crystal, space group, case, functional, remark, result, measured
Na₂LiSi₂B₆, "P-3m1, trigonal", -, r2SCAN+rVV10, -, magnetic moment 0.00 μB per atom, -
ZnP₃Cl₂, "P2, monoclinic", -, r2SCAN meta-GGA, -, density 2.43 g/cm³; cohesive energy 3.03 eV/atom, -
CaNi14FeO16, Cmmm, neutral Ni vacancy, r2SCAN+U, -, change of the net moment by a vacancy 0.00 μB, -
Li2Fe2O3, C2, -, r2SCAN+U+rVV10, -, volume 9.2 Å³ per atom, -
Ca₃HfP₂Se₂, "R-3m, rhombohedral", -, r2SCAN+rVV10, -, formation energy -1.86 eV per atom, -
CaCu₃Zn₃N, "I4/mmm, tetragonal", -, r2SCAN meta-GGA, -, formation energy -0.27 eV per atom, -
ZnBe₃Te₄, "P-43m, cubic", -, HSEsol, -, formation energy -0.50 eV per atom, -
Au₄GeAs₇, "P1, triclinic", -, r2SCAN meta-GGA, -, magnetic moment 0.00 μB per atom, -
MgGa₂SiN₄, "Pmn2₁, orthorhombic", -, r2SCAN meta-GGA, -, bulk modulus 193 GPa, -
Sc₂HfN₃, "P-3m1, trigonal", (10-12) facet, r2SCAN meta-GGA, "on (10−12), N next to Hf, H to N", energy of NH3's fragments side by side in r2SCAN -0.29 eV, -
ScAl₃N₄, "Cmmm, orthorhombic", -, r2SCAN meta-GGA, -, shear modulus 195 GPa; Young's modulus 465 GPa, -
Mo₂Ni₂₁B₆, "Fm-3m, cubic", -, r2SCAN meta-GGA, -, volume 9.7 Å³ per atom, -
YHfSb, "I4/mmm, tetragonal", "(001) facet, slab: large", r2SCAN meta-GGA, -, adsorption energy of H by r2SCAN -0.49 eV, -
Ba₂Cu₂Te, "R-3m, rhombohedral", (01-12) facet, DFT (PBEsol), -, surface energy 0.51 J/m², -
Cr3AsN, I4/mcm, -, r2SCAN meta-GGA, -, density 6.83 g/cm³; energy above competing phases 137 meV/atom; cohesive energy 3.99 eV/atom; states at Fermi level 0.53 per eV per atom, -
HgZn₂BeTe₄, "P-42m, tetragonal", -, r2SCAN meta-GGA, -, shear modulus 24 GPa; Young's modulus 61 GPa, -
Sb3Te2S2, C2/m, (10-1) surface, r2SCAN+rVV10, -, work function 4.29 eV, -
orthorhombic PdS₂, -, -, r2SCAN+rVV10, -, formation energy -0.34 eV per atom, "formation enthalpy -78.21 kJ/mol (298 K, experimental value quoted from the compilation of Kubaschewski et al.)"
Ni₆GeB₂, "Immm, orthorhombic", "(110) facet, spin polarization neglected", r2SCAN meta-GGA, -, surface energy 1.90 J/m², -
Y5AlTe4, C2/m, -, r2SCAN meta-GGA, -, formation energy -1.34 eV per atom, -
MgTe₂, "Pnnm, orthorhombic", -, HSEsol, -, magnetic moment 0.00 μB per atom, -
MgZnSnO₄, "Imma, orthorhombic", -, r2SCAN meta-GGA, -, volume 11.5 Å³ per atom, -
K₃HgInS₄, "P2₁2₁2₁, orthorhombic", (011) facet, r2SCAN meta-GGA, -, surface energy 0.29 J/m², -
HgCrO4, Pnma, -, r2SCAN meta-GGA, -, magnetic moment 0.00 μB per atom, -
La₂Si₂O₇, "C2/m, monoclinic", -, r2SCAN meta-GGA, -, hole self-trapping energy 0.87 eV; depth of the self-trapped hole's level 2.27 eV; depth of the level of a hole self-trapped on O 2.27 eV, -
AgCd₂GaSe₂S₂, "Cm, monoclinic", -, HSE06 with spin-orbit coupling, -, excess of the least direct gap over the band gap by HSE06 with spin-orbit coupling 0.00 eV; narrowing of HSE06's band gap by spin-orbit coupling 0.03 eV, -
BaCN₂, "C2/m, monoclinic", -, r2SCAN+rVV10, -, formation energy -0.95 eV per atom, BaCN2 (phase not stated): formation enthalpy -0.689 eV/atom (298 K)
ThTeSe, P-62m, -, r2SCAN+rVV10, -, volume 27.9 Å³ per atom, -
HfTi₄N₄, "I4/m, tetragonal", -, r2SCAN meta-GGA, -, formation energy -1.76 eV per atom, -
AgMgCl₃, "R-3, rhombohedral", -, "a hybrid's calculation of manganese's light (HSE06 ΔSCF on r2SCAN+U's structure, scaled to measurement)", -, energy of Mn²⁺'s emission 1.95 eV, -
NaBe₇Ge₇PN₁₆, "P1, triclinic", -, r2SCANh, -, magnetic moment 0.00 μB per atom, -
BaThP₂, "R-3m, rhombohedral", -, r2SCAN meta-GGA, -, volume 30.1 Å³ per atom, -